spinel NiCr2O4 (Fd-3m): calculated and measured properties

Volume. In the lab it is 10.24 Å³/atom (302 K, diffraction). Calculations give 10.7 Å³/atom with MACE-MPA-0 (machine-learned potential), 10.15 Å³/atom with r2SCAN+D4, 10.06 Å³/atom with r2SCAN+rVV10, 10.03 Å³/atom with vdW-DF3-opt2, 9.886 Å³/atom with DFT (PBEsol), 10.67 Å³/atom with RPBE, 10.87 Å³/atom with SevenNet-0 (machine-learned potential), 10.58 Å³/atom with revPBE, 9.4 Å³/atom with DFT-LDA, 10.19 Å³/atom with r2SCAN meta-GGA, 10.97 Å³/atom with vdW-DF2, 10.25 Å³/atom with PBE0, 10.33 Å³/atom with DFT (PBE) and 10.25 Å³/atom with HSE06 hybrid DFT.

Band gap. In the lab it is 1.8 eV (optical gap, spinel, ceramic, 298 K, UV-Vis absorption). Calculations give 5.43 eV with r2SCAN0, 1.47 eV with LAK, 0.00 eV with DFT (PBE), 0.00 eV with vdW-DF3-opt2, 0.00 eV with HSE06 hybrid DFT, 0.00 eV with rVV10, 3.41 eV with B3LYP, 0.00 eV with DFT (PBEsol), 0.00 eV with DFT-LDA, 0.00 eV with vdW-DF2, 1.12 eV with r2SCAN meta-GGA, 0.00 eV with rSCAN, 4.38 eV with PBE0 and 2.33 eV with r2SCAN+U.

Net moment. Experiment gives 0.0457 μB (saturation moment per atom, spinel) and 0.0471 μB (saturation moment per atom, spinel). Calculations give 0.571 μB/atom with DFT-LDA, 0.571 μB/atom with BLYP, 0.571 μB/atom with HSE06 hybrid DFT, 0.571 μB/atom with vdW-DF2, 0.571 μB/atom with LAK, 0.571 μB/atom with DFT (PBE), 0.143 μB/atom with DFT (PBEsol), 0.143 μB/atom with vdW-DF-cx, 0 μB/atom with r2SCAN meta-GGA, 0.571 μB/atom with rSCAN, 0.571 μB/atom with optB88-vdW, 0.571 μB/atom with revPBE, 0.143 μB/atom with AM05 and 0.143 μB/atom with rev-vdW-DF2.